According to HSE06, a neutral missing Br atom (site 1 of 2) in Rb4AuBr3 (Cmmm) (32-atom supercell) has a calculated largest eigenvalue gap in the neighborhood of the Fermi level of 2.772 eV, a calculated energy gap between occupied and unoccupied states of 0.315 eV, a total magnetization of the cell of 1 μ_B and a maximum site-projected spin moment of 0.023 μ_B.
At the LC-ωPBE level, Sr2SnO4 (P4_2/ncm) shows a calculated largest eigenvalue gap in the neighborhood of the Fermi level of 10.09 eV and a calculated energy gap between occupied and unoccupied states of 10.09 eV. In experiments on Sr2SnO4 (Cmce), the optical gap is 4.6 eV (roughly, at an unstated temperature, by optical absorption).
At the HSEsol+SOC level, the (100) surface of RbMgSb (P4/nmm) (17.0 Å film) shows a calculated E_gap of 1.31 eV.
According to PBEsol, Mn at the Al position (site 1 of 3) in ZrGa2-type TiAl2 (1 out of 24) has a DOS near EF (about ±0.4 eV) of 0.555 states/eV per atom, a spin polarization around the Fermi energy of -2.97 % and a maximum site-projected spin moment of 2.161 μ_B.
At the PBEsol level, the CaCuSb(11-20) surface (P6_3/mmc) (film thickness 8.8 Å) shows a specific surface energy of 0.97 J m-2.
According to r²SCAN, the Sc3Zn2Ga(11-20) surface (P-3m1) (film thickness 4.7 Å) has a work function Φ of 3.68 eV.
According to PBEsol, the (001) surface of α-TeVO4 (P21/c) (12.1 Å film) has a valence band maximum below the vacuum level of 4.56 eV.
At the HSE06 level, Sr at the La position in LaRh3Ga2 (P6/mmm) (1 out of 6) shows a DOS near EF (about ±0.4 eV) of 0.383 states/eV per atom.